Computed values

Q: What does r2SCAN+rVV10 give for RhTiS<sub>3</sub> (rhodium titanium sulfide) (space group P-1) (spin-restricted)?
A: The volume is 16 Å^3/atom.

Task: estimate the r2SCAN+rVV10 result for MgAlSb (magnesium aluminum antimonide) (space group P4/nmm).
Answer: volume 22 Å^3/atom

Task: estimate the DFT-PBEsol result for the Ti-Ni-Cu compound Ti<sub>3</sub>NiCu<sub>2</sub> (space group P-3m1).
Answer: volume 14 Å^3/atom

Q: What does DFT-r2SCAN give for the Li-Hf-Ni-Cu compound Li<sub>12</sub>Hf<sub>5</sub>Ni<sub>2</sub>Cu<sub>25</sub> (space group Amm2)?
A: The volume is 15 Å^3/atom.

When LiBiO2 (Ibam) is measured, the volume is 14.51 Å³/atom (diffraction).
Task: estimate the r2SCAN+rVV10 result for LiBiO2 (space group P4mm).
Answer: volume 14 Å^3/atom

Q: What does r2SCAN+U give for ZnNiZrO<sub>5</sub> (zinc nickel zirconium oxide) (space group Pbam)?
A: The volume is 10 Å^3/atom.

Q: What does DFT-r2SCAN give for Ti15TaN16S8 (space group P3m1)?
A: The volume is 12 Å^3/atom.

Q: What does DFT-r2SCAN give for SrCu<sub>2</sub>O<sub>2</sub> (strontium copper oxide) (space group I4<sub>1</sub>/amd)?
A: The volume is 15 Å^3/atom.

Q: What does r2SCAN+rVV10 give for CuPdTe<sub>3</sub> (copper palladium telluride) (space group R-3m)?
A: The volume is 24 Å^3/atom.

Q: What does DFT-r2SCAN give for Mn<sub>5</sub>AgGe<sub>4</sub> (manganese silver germanide) (space group P4/nmm)?
A: The volume is 16 Å^3/atom.

Task: estimate the DFT-r2SCAN result for BaIn<sub>2</sub>ZrSe<sub>6</sub> (barium indium zirconium selenide) (space group R-3m).
Answer: volume 28 Å^3/atom

Q: What does r2SCAN+U give for MnIr<sub>2</sub>O<sub>5</sub> (manganese iridium oxide) (space group Pmn2<sub>1</sub>)?
A: The volume is 11 Å^3/atom.

Task: estimate the r2SCAN+rVV10 result for NiAlAsSe (space group P-3m1).
Answer: volume 19 Å^3/atom

Task: estimate the DFT-r2SCAN result for Mg<sub>4</sub>In<sub>2</sub>O<sub>6</sub>(O<sub>2</sub>) (space group P-1).
Answer: volume 12 Å^3/atom

Q: What does DFT-r2SCAN give for BiSnSbO<sub>6</sub> (space group P312)?
A: The volume is 14 Å^3/atom.

Task: estimate the DFT-r2SCAN result for HfW<sub>2</sub>O<sub>6</sub> (hafnium tungsten oxide) (space group P4<sub>2</sub>/mnm).
Answer: volume 12 Å^3/atom

Q: What does DFT-r2SCAN give for BaAuInO<sub>4</sub> (barium gold indium oxide) (space group C2/c)?
A: The volume is 16 Å^3/atom.

Task: estimate the DFT-PBEsol result for the Y-Zn compound YZn<sub>11</sub> (space group Pm-3m).
Answer: volume 15 Å^3/atom

Q: What does r2SCAN+rVV10 give for Bi2Sn2O5 (space group P21)?
A: The volume is 17 Å^3/atom.

Q: What does DFT-r2SCAN give for TaN2 (space group C2/m)?
A: The volume is 12 Å^3/atom.

Task: estimate the DFT-r2SCAN result for Cr<sub>5</sub>B<sub>4</sub> (chromium boride) (space group Cmcm).
Answer: volume 9 Å^3/atom

Task: estimate the DFT-r2SCAN result for CuF (space group P3121).
Answer: volume 13 Å^3/atom

Task: estimate the r2SCAN+U result for copper cobaltite (space group P2<sub>1</sub>/c).
Answer: volume 9 Å^3/atom

Q: What does r2SCAN+rVV10 give for IrTaNbO<sub>7</sub> (iridium tantalum niobium oxide) (space group P1)?
A: The volume is 12 Å^3/atom.